Task: estimate the r2SCAN+rVV10 result for a neutral Ag vacancy in Cs6Ag3Ta2SbTe12 (space group C2/c).
Answer: total magnetic moment difference (cell with one vacancy minus perfect cell) 0.00 Bohr magnetons

Q: What does r2SCAN give for the (01-18) surface of HgZr4N3 (space group R3m)?
A: The surface formation energy is 1.63 J m⁻².

Task: estimate the HSE06 result for triclinic Al7 Ga1 Mn3 Sr1 Te16 (space group P1, No. 1).
Answer: calculated E_gap 1.85 eV

Task: estimate the r2SCAN result for the triclinic Ag24 Br8 O1 S7 (001) surface (space group P-1, No. 2) (remark: perhaps lowered by a distortion).
Answer: surface formation energy 0.26 J m⁻²

Task: estimate the rev-vdW-DF2 result for monoclinic ordered W0.5Mo0.5S2 (space group Pc, No. 7).
Answer: calculated E_gap 0.91 eV
Measurements on W0.5Mo0.5S2 (alloy, P63/mmc) find a band gap of 1.4 eV (photoluminescence at ambient conditions).

Q: What does the study of adsorption in HSE06 (starting from r2SCAN+rVV10's structures) give for the trigonal Mo2 N6 Pd2 V5 (0001) surface (space group P3m1, No. 156)?
A: The HSE06 ΔE_ads(H) is -0.45 eV.

Task: estimate the r2SCAN+rVV10 result for the tetragonal Be1 C1 O3 (102) surface (space group P4122, No. 91).
Answer: ionization potential (semilocal DFT) 9.07 eV and electron affinity χ from a semilocal functional 2.24 eV

Q: What does r2SCAN+rVV10 give for tetragonal Ag1 Al1 Cd2 Te4 (space group I-42m, No. 121)?
A: The G-modulus is 15 GPa and the Young's modulus (Y) is 41 GPa.